At the r2SCAN level, the neutral point defect V_Mo (site 1 of 4) in TaW5Mo3 [#2] (cell size N_atoms = 36) shows a mean outward shift of the defect site's first shell of neighbours of -0.015 Å and a largest shift of a host atom of 0.029 Å.
According to r2SCAN, Pd5AuCu4 [#38] (remark: doubtful: the cell and its end members may not have kept one structure) has an energy of mixing from Au3Cu2 and Pd3Cu2 in the I4/mmm structure of -31.41 meV/atom.
At the optB88-vdW level, Mg6ZnGa [Fmmm] shows a density of states within about 0.4 eV of the Fermi level of 0.386 states/eV per atom.
According to r2SCAN, BaTiO3 [Amm2] has a lattice constant a of 3.975 Å, a lattice constant b of 5.703 Å and a lattice constant c of 5.727 Å. Experiment gives it a = 3.99, b = 5.669, c = 5.682 Å (diffraction, on the paper's own axes).